- TaO2 (tantalum dioxide) in I4_1/a, #88: HSE calculated VBM–CBM gap 1.12 eV; vs observed: TaO2 (P42/mnm): band gap = 0.3 eV (film, spectroscopic ellipsometry)